Calculated properties

Bi4Se5Te [C2/m] by PBE+D3 => cell volume per atom 30 Å³ per atom
MgPb$_4$SnSe$_2$S$_4$ [No. 6] by LDA => cell volume per atom 25 Å³ per atom
L10 AgAu [No. 123] by PBE => cell volume per atom 18 Å³ per atom
Be$_2$Ge$_2$AsP$_3$ [No. 6] by PET-OMat-S (machine-learned potential) => cell volume per atom 18 Å³ per atom
Te-I by LDA => cell volume per atom 31 Å³ per atom; vs experimental value: volume = 33.94 Å³/atom (diffraction)
α-Ga$_2$O$_3$ [No. 167] by PBE => cell volume per atom 10 Å³ per atom; vs experimental value: Ga2O3 (C2/m): volume = 10.44 Å³/atom (273 K, diffraction)
FeMoSi$_2$ [No. 4] by PET-OMat-S (machine-learned potential) => cell volume per atom 13 Å³ per atom
Ni3Zn2Sn2 [C2/m] by PBEsol => cell volume per atom 16 Å³ per atom
InGa$_2$P$_2$Sb [No. 156] by PBEsol => cell volume per atom 24 Å³ per atom
Sr$_7$Mg [No. 187] by r²SCAN => cell volume per atom 51 Å³ per atom
cubic Rb$_3$Bi by r²SCAN => cell volume per atom 46 Å³ per atom
body-centered tetragonal ZnO by r²SCAN => cell volume per atom 12 Å³ per atom; vs experimental value: ZnO (P63mc): volume = 11.90 Å³/atom (293 K, diffraction)
Sb$_2$O$_3$ [No. 56] by MACE-MPA-0 (machine-learned potential) => cell volume per atom 19 Å³ per atom; vs experimental value: volume = 16.50 Å³/atom (diffraction)
HfVSe4 [P2/m] by PBE+D3(BJ) => cell volume per atom 21 Å³ per atom
Sc$_4$CdPb [No. 187] by CHGNet 0.3.0 (machine-learned potential) => cell volume per atom 23 Å³ per atom
CoNi$_2$Si$_6$ [No. 71] by PBEsol => cell volume per atom 13 Å³ per atom
Sn$_2$SSe$_3$ [No. 11] by r2SCAN+D3(BJ) => cell volume per atom 26 Å³ per atom
Sn$_3$GeSi$_2$ [No. 44] by PBE => cell volume per atom 29 Å³ per atom
Mg$_2$Sn$_3$O$_8$ [No. 12] by rigid-ion Morse (force field) => cell volume per atom 12 Å³ per atom
Bi$_2$SeS$_2$ [No. 6] by SevenNet-l3i5+D3(BJ) (machine-learned potential) => cell volume per atom 26 Å³ per atom
modified-fluorite RuO$_2$ by PET-OMAD-S (machine-learned potential) => cell volume per atom 9 Å³ per atom; vs experimental value: RuO2 (P42/mnm): volume = 10.46 Å³/atom (diffraction)
SrCd [Pm-3m] by LAK => cell volume per atom 35 Å³ per atom; vs experimental value: volume = 32.07 Å³/atom (diffraction)
Mo2WSe3Te3 [Cm] by r2SCAN+D3(BJ) => cell volume per atom 23 Å³ per atom
NiPdGe [No. 189] by AM05 => cell volume per atom 13 Å³ per atom